Calculated properties

PBE predicts that a freestanding sheet of Lu1 Te3 has a lattice constant a of 4.305 Å, a mean distance to the nearest neighbour of 3.085 Å, a height between the outermost atoms of 9.033 Å and a mean distance from Lu to its 9 nearest neighbours of 3.225 Å.
r2SCAN+rVV10 predicts that Hf3 Se8 W1 (Pmm2) has a lattice constant a of 3.548 Å, a lattice constant b of 13.01 Å and a lattice constant c of 6.219 Å.
r2SCAN gives a Sb-for-Pb substitution (Sb_Pb) (next to 13 Li and 1 Pb) in Li7 Pb2 (Cmmm) (1 in every 8 substituted) a lattice constant a of 11.83 Å, a lattice constant b of 12.01 Å, a lattice constant c of 4.666 Å, a mean distance from the doped site to its 14 nearest neighbours of 3.098 Å and a change in volume per atom of -0.484 %.
PBEsol predicts that a Cu-for-Ni substitution (Cu_Ni) (site 3 of 3) in Ni3 Pd1 Si4 (Pm) (1 in every 12 substituted) has a lattice constant a of 5.221 Å, a lattice constant b of 3.410 Å, a lattice constant c of 5.660 Å, a mean distance from the doped site to its 10 nearest neighbours of 2.537 Å and a change in volume per atom of 0.625 %.
PBEsol predicts that Au2 Ga1 Sb1 Sn2 (P4̄m2) has a lattice constant a of 4.640 Å, a lattice constant c of 6.590 Å, a density of 9.633 g/cm³, a mean distance to the nearest neighbour of 2.824 Å and a mean distance from Sb to its 10 nearest neighbours of 3.137 Å.
PBE predicts that a (111)-cut slab of Cd3 Mg1 (~10 Å thick) has a lattice constant a of 6.301 Å, a mean distance to the nearest neighbour of 3.143 Å and a height between the outermost atoms of 8.053 Å.
r2SCAN gives KFeCl4 (P21/c) a lattice constant a of 7.301 Å, a lattice constant b of 9.883 Å, a lattice constant c of 12.12 Å and a β of the conventional cell of 127.0 °.
PBE gives Ga substituting for Al in HfNbAlC (P-3m1) (1 in 8) a lattice constant a of 3.202 Å, a lattice constant c of 14.11 Å, a mean distance from the doped site to its 12 nearest neighbours of 3.069 Å and a change in volume per atom of -0.121 %.
PBEsol predicts that a W-for-Ta substitution (W_Ta) in Nb1 Sb2 Ta1 (Imm2) (20% W doping) has a lattice constant a of 3.690 Å, a lattice constant b of 3.702 Å, a lattice constant c of 12.02 Å, a mean distance from the doped site to its 6 nearest neighbours of 2.754 Å and a change in volume per atom of -0.775 %.
rev-vdW-DF2 predicts that WMo3Se2Te6 (P3m1) has a lattice constant a of 3.475 Å and a lattice constant c of 27.66 Å.
PBE+D3(BJ) gives a P-for-S substitution (P_S) in Hf2 S1 Se1 Te2 (P3m1) (1 in every 4 substituted) a lattice constant a of 3.763 Å, a lattice constant c of 12.60 Å, a mean distance from the doped site to its 3 nearest neighbours of 2.517 Å and a change in volume per atom of -0.402 %.
PBE+D3(BJ) gives a Te-for-Br substitution (Te_Br) in Br1 Hg1 I1 (P4̄m2) (12.5% Te doping) a lattice constant a of 4.341 Å, a lattice constant c of 11.63 Å, a mean distance from the doped site to its 2 nearest neighbours of 2.719 Å and a change in volume per atom of -0.079 %.
PBE gives Au5Cd8 (I-43m) a lattice constant a of 10.12 Å. When it is measured, a = 10.03 Å.
PBEsol gives an In-for-Si substitution (In_Si) (site 4 of 5) in Ge1 N8 Si5 (Pm) (1 in every 10 substituted) a lattice constant a of 7.792 Å, a lattice constant b of 2.990 Å, a lattice constant c of 7.788 Å, a mean distance from the doped site to its 4 nearest neighbours of 2.000 Å and a change in volume per atom of 4.990 %.
PBE+D3(BJ) gives a Cl-for-S substitution (Cl_S) (site 2 of 3) in Ga4 S3 Se1 (P3m1) (1 in every 12 substituted) a lattice constant a of 3.666 Å, a lattice constant c of 15.56 Å, a mean distance from the doped site to its 3 nearest neighbours of 2.594 Å and a change in volume per atom of 0.652 %.
PBEsol predicts that C2 Si1 Ta1 Ti2 (P3m1) has a lattice constant a of 3.075 Å and a lattice constant c of 17.66 Å.
r2SCAN gives a freestanding sheet of Bi2 Sb4 Se6 Te3 a lattice constant a of 4.160 Å, a lattice constant b of 21.66 Å, a mean distance to the nearest neighbour of 2.869 Å, a height between the outermost atoms of 7.259 Å and a mean distance from Bi to its 6 nearest neighbours of 3.051 Å.
PBEsol gives Sb substituting for S in RbLiS (P4/nmm) (1 in 8) a lattice constant a of 4.430 Å, a lattice constant c of 7.385 Å, a mean distance from the doped site to its 4 nearest neighbours of 2.827 Å and a change in volume per atom of 5.674 %.
PBEsol gives C1 Hf1 N1 Zr1 (P4/mmm) a lattice constant a of 3.239 Å and a lattice constant c of 4.579 Å.
PBEsol predicts that C2 Nb1 Si1 (P3m1) has a lattice constant a of 3.194 Å and a lattice constant c of 5.505 Å.
PBEsol predicts that a Sb-for-Ti substitution (Sb_Ti) in K1 La1 O6 Ti2 (P4/mmm) (25% Sb doping) has a lattice constant a of 3.930 Å, a lattice constant c of 7.880 Å, a mean distance from the doped site to its 6 nearest neighbours of 1.989 Å and a change in volume per atom of 3.254 %.
r2SCAN predicts that a Bi-for-Sn substitution (Bi_Sn) (4-fold site) in C3 Ge3 Si4 Sn2 (P3m1) (1 in every 6 substituted) has a lattice constant a of 3.684 Å, a lattice constant c of 18.18 Å, a mean distance from the doped site to its 4 nearest neighbours of 2.423 Å and a change in volume per atom of 1.516 %.
PBE predicts that Cd4Zn4STe7 (P1) has a lattice constant a of 4.454 Å, a lattice constant b of 9.942 Å and a lattice constant c of 11.86 Å.
PBEsol predicts that Fe3 Mn1 (Pm3̄m) (remark: doubtful) has a lattice constant a of 3.416 Å.
PBE+D3(BJ) predicts that Bi1 In1 Sb2 Te6 (Cm) has a lattice constant a of 20.01 Å, a lattice constant b of 4.306 Å, a lattice constant c of 7.429 Å, a density of 6.976 g/cm³, a mean distance to the nearest neighbour of 3.011 Å and a β of the conventional cell of 97.44 °.
PBEsol predicts that Ca1 O3 Sn1 (R3̄) has a lattice constant a of 5.512 Å and a lattice constant c of 15.25 Å. Measurements on it find a = 5.487, c = 15.287 Å (diffraction).
PBEsol gives a C-for-N substitution (C_N) (site 2 of 2) in β-Sn₃N₄ (1 in every 16 substituted) a lattice constant a of 8.898 Å, a lattice constant c of 3.427 Å, a mean distance from the doped site to its 3 nearest neighbours of 2.101 Å and a change in volume per atom of 1.295 %.
r2SCAN predicts that zinc-blende GaP (F-43m) has a lattice constant a of 5.454 Å, a density of 4.122 g/cm³, a mean distance to the nearest neighbour of 2.362 Å and a mean distance from Ga to its 4 nearest neighbours of 2.362 Å. Experiment gives it a = 5.45 Å (zincblende, table headed low temperature) and a density of 4130 kg/m³, or 4.13 g/cm³ (cubic -43m).
PBEsol gives C substituting for N in GaAl3N4 (P-43m) (25% C) a lattice constant a of 4.469 Å, a mean distance from the doped site to its 4 nearest neighbours of 1.963 Å and a change in volume per atom of 4.285 %.
PBEsol gives a Ti-for-Cr substitution (Ti_Cr) in Cr1 Li1 S2 (C2/m) (1 in every 8 substituted) a lattice constant a of 5.825 Å, a lattice constant b of 3.425 Å, a lattice constant c of 5.985 Å, a mean distance from the doped site to its 6 nearest neighbours of 2.429 Å and a change in volume per atom of 0.078 %.
PBEsol gives Mg1 S4 Te2 Zn5 (P3m1) a lattice constant a of 3.969 Å and a lattice constant c of 19.86 Å.
PBEsol gives a Cu-for-Pt substitution (Cu_Pt) (site 2 of 3) in Al6 Ni1 Pt3 (P3m1) (1 in every 9 substituted) a lattice constant a of 4.156 Å, a lattice constant c of 10.18 Å, a mean distance from the doped site to its 11 nearest neighbours of 2.663 Å and a change in volume per atom of -0.554 %.